Computed values

With DFT-PBE, we obtain for alpha-cristobalite GeO2 in P4_12_12, #92 a one-third of the trace of the high-frequency dielectric tensor of 2.897, a zero-frequency electronic refractive index (directional average) of 1.702 and a birefringence (ne − no) of -0.009. Experiment gives GeO2 (P42/mnm) an electronic permittivity of 4.1 (in the basal plane). Experiment gives GeO2 (amorphous) a refractive index of 1.607 (at 589 nm). Experiment gives GeO2 (hexagonal, P3121) a size of the birefringence of 0.04. With DFT-PBE, we obtain for Sr2ZrTiO6 in I4/m, #87 a one-third of the trace of the high-frequency dielectric tensor of 5.339, a zero-frequency electronic refractive index (directional average) of 2.311 and a birefringence (ne − no) of 0.017. With DFT-PBEsol, we obtain for ordered GaP0.4As0.6 in Imm2, #44 (remark: doubtful) a one-third of the trace of the high-frequency dielectric tensor of 12.61 and a zero-frequency electronic refractive index (directional average) of 3.551. With DFT (LDA), we obtain for ordered BaSe0.75S1.25 in P1, #1 (remark: doubtful) a one-third of the trace of the high-frequency dielectric tensor of 7.082 and a zero-frequency electronic refractive index (directional average) of 2.661.